{"formula": "tetragonal Na₄MgAu", "sg": "No. 97", "xc": "DFT-PBE", "DOS near EF (about ±0.2 eV) [states/eV per atom]": 0.394}
{"formula": "monoclinic NbTi₃Si₃Ge", "sg": "No. 6", "xc": "DFT-PBEsol", "formation energy [eV per atom]": -0.54}
{"formula": "cubic IrS₂", "sg": "No. 205", "xc": "DFT-r2SCAN", "DOS near EF (about ±0.4 eV) [states/eV per atom]": 0.647}
{"formula": "monoclinic PtSSe", "sg": "No. 12", "case": "under biaxial strain of +1.5% in the (010) plane", "xc": "PBE+D3(BJ)", "unit-cell edge length a [Å]": 11.71, "lattice parameter b [Å]": 3.641, "c-axis lattice parameter [Å]": 6.440, "density ρ [g cm⁻³]": 8.809, "mean NN distance [Å]": 2.442, "minimum first-shell coordination distance d_min of S [Å]": 2.405}
{"formula": "monoclinic HfMoV₂O₈", "sg": "No. 3", "xc": "RPBE", "DOS near EF (about ±0.4 eV) [states/eV per atom]": 0.558, "degree of spin polarisation around EF [%]": 93.76, "maximum site-projected spin moment [μB]": 1.632}
{"formula": "rock-salt KCl", "sg": "Fm-3m", "xc": "DFT-r2SCAN", "volume per atom [A^3/atom]": 31.1, "measured": "volume 31.08 Å³/atom (298 K, diffraction)"}
{"formula": "monoclinic Ge₂ZnO₃", "sg": "No. 12", "xc": "DFT-r2SCAN", "density ρ [g cm⁻³]": 5.250, "mean NN distance [Å]": 1.993, "unit-cell edge length a [Å]": 8.750, "lattice parameter b [Å]": 5.131, "c-axis lattice parameter [Å]": 7.896, "cell angle beta (conventional cell) [deg]": 112.6}
{"formula": "Mg2CdHgTe4", "sg": "Cm", "case": "-1% biaxial strain in the (010) plane", "xc": "DFT-PBE", "unit-cell edge length a [Å]": 15.27, "lattice parameter b [Å]": 4.704, "c-axis lattice parameter [Å]": 7.941, "density ρ [g cm⁻³]": 5.161, "mean NN distance [Å]": 2.817, "minimum first-shell coordination distance d_min of Hg [Å]": 2.869}
{"formula": "Co3Pt4Sn4", "sg": "P3m1", "xc": "SevenNet-0 (machine-learned potential)", "bulk modulus B0 [GPa]": 142}
{"formula": "trigonal ordered ZnS₀.₇₅Se₀.₂₅", "sg": "No. 156", "case": "under biaxial strain of +1% in the (112̄0) plane", "xc": "DFT-PBEsol", "ε(0)": 9.4}
{"formula": "BiSbSe₂Te", "case": "free-standing 2D crystal, +0.75% in-plane biaxial strain", "xc": "HSE06@PBE", "VBM depth below vacuum [eV]": 5.86}
{"formula": "BeBr2", "sg": "Ibam", "case": "-3% uniaxial strain along [001]", "xc": "PBE+D3(BJ)", "remark": "without LO-TO splitting", "highest phonon wavenumber at q = 0 (without LO–TO splitting) [cm⁻¹]": 602, "measured": "unstrained BeBr2 (Ibam): highest zone-centre phonon 585 cm⁻¹ (powder, Raman spectroscopy)"}